RbK5P2 [P3m1], +1.5% biaxial strain in the (0001) plane by PET-OMat-S+D3(BJ) (machine-learned potential) => mean atomic volume 36 Å3/atom
LaAuCdSb2 [P3m1] by HSE => mean atomic volume 30 Å3/atom
SrAg2GaSn [Imm2] by r²SCAN => mean atomic volume 24 Å3/atom
Ca3Mg [Pm-3m] by GGA-PBEsol => mean atomic volume 35 Å3/atom
CoAl [P213] by OFR2 => mean atomic volume 12 Å3/atom
PtTeS [P3m1] by r2SCAN+D3(BJ) => mean atomic volume 21 Å3/atom
HgB2C8N8 [P-3m1] by r2SCAN+D3(BJ) => mean atomic volume 16 Å3/atom
K2NiF4-type Ca2SiO4 [I4/mmm], uniaxial strain ∥ [110]: +1.6% by GGA-PBEsol => mean atomic volume 11 Å3/atom [lab value: unstrained Ca2SiO4 (P21/c): volume = 12.32 Å³/atom (diffraction)]